- zinc-blende aluminum arsenide, +0.75% uniaxial strain along [111]: GW (G0W0@PBE) calculated E$_{g}$ 2.00 eV; vs expt.: unstrained AlAs (zincblende, F-43m): band gap = 2.23 eV (0 K)
- NiFe (space group Pmmn, #59), +1% biaxial strain in the (001) plane: PBEsol maximum distance from Fe to its first-shell neighbors 2.554 Å, (001) out-of-plane strain -0.825 %
- MoReTe$_{4}$ (space group P-6m2, #187): r2SCAN (remark: doubtful: it includes the strain energy of another functional's geometry) E$_{form}$ -0.04 eV atom⁻¹
- InGaP$_{2}$ (space group R3m, #160), +1% biaxial strain in the (0001) plane: vdW-DF-cx calculated minimum direct band gap 0.589 eV; vs expt.: unstrained InGaP2 (alloy, F-43m): band gap = 1.9 eV (295 K)
- Pt$_{3}$Zn$_{3}$Ge$_{2}$ (space group Pm, #6), -2.4% biaxial strain in the (001) plane: PBEsol maximum distance from Ge to its first-shell neighbors 2.694 Å, (001) out-of-plane strain 4.200 %
- B2 YRh (space group Pm-3m), -1.5% uniaxial strain along [001]: PET-OMAD-S (machine-learned potential) volume per atom 19.2 A^3/atom; vs expt.: unstrained YRh (Pm-3m): volume = 19.77 Å³/atom (diffraction)
- Pd4Al3Sn (space group R3), on the lattice of Pd4Al3Ge: PBE mean density of states in a window of roughly ±0.2 eV centred on E$_{F}$ 0.199 states/eV per atom
- InWO$_{3}$ (space group Pm-3m, #221), +0.75% uniaxial strain along [001]: PBEsol volume per atom 12.5 A^3/atom
- SrCaO$_{2}$ (space group P-6m2, #187): GW (G0W0@PBE) calculated minimum direct band gap 4.809 eV
- Ge$_{2}$BiGaS$_{5}$ (space group P3m1, #156): r2SCAN+rVV10 volume per atom 22.4 A^3/atom
- silica (space group P4$_{1}$2$_{1}$2, #92), at 6 GPa: PBE+D3 volume per atom 11.6 A^3/atom; vs expt.: SiO2 (P3121) at ambient pressure: volume = 12.56 Å³/atom (diffraction)
- Zr$_{2}$TiS$_{6}$ (space group P-3m1, #164): MACE-MPA-0 (machine-learned potential) volume per atom 17.8 A^3/atom
- cubic zirconia (space group Fm-3m, #225): GW (G0W0@PBE) calculated E$_{g}$ 4.79 eV; vs expt.: band gap = 5.8 eV (cubic fluorite, indirect)
- Ge$_{5}$SnN$_{8}$ (space group I-4, #82): PBEsol calculated minimum direct band gap 1.433 eV
- Al2NCl (space group P3m1), at 4 GPa: rVV10 (remark: doubtful) mean density of states in a window of roughly ±0.4 eV centred on E$_{F}$ 0.153 states/eV per atom
- B2 tin antimonide: r2SCAN mass per unit volume 7.302 g/cm³, average nearest-neighbor distance ⟨d$_{NN}$⟩ 3.287 Å, lattice constant a 3.796 Å, shortest Sn–X distance (X any atom) 3.287 Å; vs expt.: SnSb (B1, Fm-3m): density = 6.94 g/cm³